Calculated properties

crystal & symmetry & system & functional & remark & result & expt. \\
\hline
cubic ZnO (zinc monoxide) & F-43m & [110] axis strained uniaxially by -1.2% & PET-MAD-S 1.6 (machine-learned potential) & - & average volume per atom 12 A^3/atom & unstrained ZnO (P63mc): volume = 11.90 Å³/atom (293 K, diffraction) \\
Li8Se3S & Pm-3m & - & PBEsol+D3 & doubtful: it includes the strain energy of another functional's geometry & formation energy referenced to the Fm-3m phases of Li$_{2}$S and Li$_{2}$Se 4.912 meV per atom & - \\
monoclinic indium orthotantalate & - & - & PET-OMAD-S (machine-learned potential) & - & K$_{0}$ 175 GPa & bulk modulus = 179 GPa (powder, X-ray diffraction under pressure) \\
tetragonal CdZnS$_{2}$ & P-4m2 & - & WC & - & electron band mass 0.14 m0 & - \\
trigonal TiRu$_{3}$Ta$_{2}$ & P-3m1 & - & DFT (r2SCAN) & - & average DOS within approximately ±0.2 eV of the Fermi level 1.022 states/eV per atom; orientationally averaged unscreened plasma frequency 5.026 eV; ω$_{p}$ (basal plane) 4.873 eV; intraband plasma frequency ω$_{p}$ (E ∥ c) 5.321 eV; (ρλ)_avg over directions 8.194 10⁻¹⁶ Ω m²; ab-plane ρ × λ 8.441 10⁻¹⁶ Ω m² & - \\
HfNbC2 & P-3m1 & - & DFT (PBEsol) & without LO-TO splitting & ω$_{max}$(Γ) 638 cm^-1 & - \\
α-aluminum trihydride & - & under 5 GPa pressure & DFT (PBEsol) & - & C$_{13}$ 34.34 GPa; C$_{33}$ 153.6 GPa; C$_{44}$ 69.56 GPa; Hill-averaged Poisson ratio 0.141; polycrystalline longitudinal sound velocity 8.969 km/s; transverse wave speed c$_{T}$ in a polycrystalline solid 5.797 km/s & - \\
tetragonal Ti$_{2}$WRu$_{3}$ & P4/mmm & - & DFT (PBE) & - & ΔE$_{f}$ -0.4 eV per atom & - \\
B2 MgAu & Pm-3m & - & DFT (r2SCAN) & without LO-TO splitting & ω$_{max}$(Γ) 199 cm^-1 & - \\
wurtzite AlN & P63mc & +3% uniaxial strain along [11-20] & mBJ & - & computed band gap 5.1 eV & unstrained AlN (wurtzite, P63mc): band gap = 6.2 eV (300 K, direct) \\
D03 LaMg$_{3}$ & - & - & DFT (r2SCAN) & - & ΔE$_{f}$ -0.2 eV per atom & formation enthalpy = -51.7 kJ/mol (DO3) \\
rhombohedral C (carbon) & R-3m & -2.4% isotropic strain within the (0001) plane & rev-vdW-DF2 & - & computed band gap 0.0 eV & C (diamond, Fd-3m): band gap = 5.45 eV (undoped) \\